Calculated properties

- hexagonal VPb2 (space group P6_222, no. 180): DFT (PBEsol) (remark: not the ground state) volume 22.1 Å^3/atom
- orthorhombic Sr6ZnIn (space group Cmmm, no. 65): DFT (LDA) volume 37.3 Å^3/atom
- hexagonal diamond silicon: DFT (LDA) volume 19.6 Å^3/atom [expt.: Si (Fd-3m): volume = 20.02 Å³/atom (diffraction)]
- monoclinic BaSrTl4O4 (space group P2/m, no. 10): r²SCAN+rVV10 volume 21.4 Å^3/atom
- K2NiF4-type distrontium ruthenate, at 15 GPa: DFT (r2SCAN) volume 12.5 Å^3/atom [expt.: Sr2RuO4 (I4/mmm) at ambient pressure: volume = 13.56 Å³/atom (diffraction)]
- trigonal H2Ca2O3 (space group P-3m1, no. 164), uniaxially strained by -1.6% along [11-20]: r²SCAN+rVV10 volume 11.6 Å^3/atom
- tetragonal KLiSn4Br10 (space group I422, no. 97): DFT (PBEsol) volume 28.9 Å^3/atom
- tetragonal Pd4Co5 (space group I4/mmm, no. 139), spin-restricted: DFT (r2SCAN) volume 12.3 Å^3/atom
- rhombohedral Rb2K2CdBi2 (space group R-3m, no. 166): GAM volume 54.1 Å^3/atom
- monoclinic TiWPt2Si4 (space group P2/m, no. 10): DFT (PBEsol) volume 14.5 Å^3/atom
- trigonal Hf6CN2 (space group P-31m, no. 162), biaxial ε∥ = -1%, (10-10) plane: SevenNet-0 (machine-learned potential) volume 15.7 Å^3/atom
- SrBa3Au4 (space group P3m1): DFT (PBEsol) volume 38.1 Å^3/atom
- fergusonite LuNbO4 (space group C2/c), -2% uniaxial strain along [010]: r²SCAN+SOC volume 11.7 Å^3/atom
- rhombohedral ordered InAs0.2Sb0.8 (space group R-3m, no. 166): PET-MAD-S 1.6 (machine-learned potential) volume 27.0 Å^3/atom
- tetragonal ordered Cd0.5Zn0.5Te (space group P-4m2, no. 115), uniaxially strained by +2% along [110]: PET-OMAD-S (machine-learned potential) volume 31.2 Å^3/atom
- cubic MgAu2In (space group Fm-3m, no. 225): PET-OMat-S (machine-learned potential) volume 19.3 Å^3/atom